DFT results

PET-MAD-S 1.6 (machine-learned potential) gives MoTiN2 in Imm2 (-0.8% biaxial strain parallel to (001)) a volume per atom of 9.7 Å^3/atom. DFT-PBEsol gives fluorite-type SrF2 an electron effective mass of 0.51 m0. DFT-HSE06 predicts that Li4H3I in Pm-3m has a calculated bandgap of 4.13 eV. HSE06@PBE predicts that cubic CaF2 has a calculated minimum vertical band gap of 9.798 eV. Experiment gives it a smallest direct gap of 12.1 eV (far-UV reflectance). DFT-r2SCAN predicts that ceria (CeO2) in Fm-3m (+2% biaxial strain in the (001) plane) has a density of 6.921 g cm⁻³, a mean nearest-neighbour distance of 2.376 angstrom, a shortest O–neighbor distance in the first coordination shell of 2.376 angstrom, a d_max from O to its first coordination shell of 2.376 angstrom and a perpendicular strain ε⊥ along the (001) normal of -1.115 %. In experiments on unstrained CeO2 (Fm-3m), the density is 7.22 g/cm³. GW (G0W0 from PBE) gives antifluorite Na2Se in Fm-3m (+3% biaxial strain in the (001) plane, other dimensions held) a calculated minimum vertical band gap of 3.442 eV. PET-OMAD-S (machine-learned potential) predicts that beta-cristobalite SiO2 in I-42d (+0.75% biaxial strain parallel to (001)) has a volume per atom of 15.4 Å^3/atom. In the lab, unstrained SiO2 (P3221) shows a volume of 12.57 Å³/atom (diffraction). DFT-r2SCAN gives hexagonal close-packed Re (ε_biax = +2.4% in the (0001) plane, all other strains zero) a lowest zone-center optical phonon frequency (negative if imaginary) of -59.62 cm-1. DFT-r2SCAN gives B2 YAu in Pm-3m a total EPC strength λ of 0.566 and an electronic mean free path ℓ at 300 K of 4.877 nm. GW (G0W0 from PBE) gives zinc blende BeSe (uniaxial strain ∥ [111]: -0.75%) a calculated minimum vertical band gap of 5.788 eV. Experiment gives unstrained BeSe (zincblende, F-43m) a smallest direct gap of 5.5 eV (direct gap at zone centre). HSE06@PBE predicts that zinc-blende ZnSe in F-43m has a calculated bandgap of 2.37 eV. Experiment gives it a band gap of 2.7 eV (zincblende, 298 K). DFT-r2SCAN predicts that PbCdO3 in R-3c has a volume per atom of 14.6 Å^3/atom.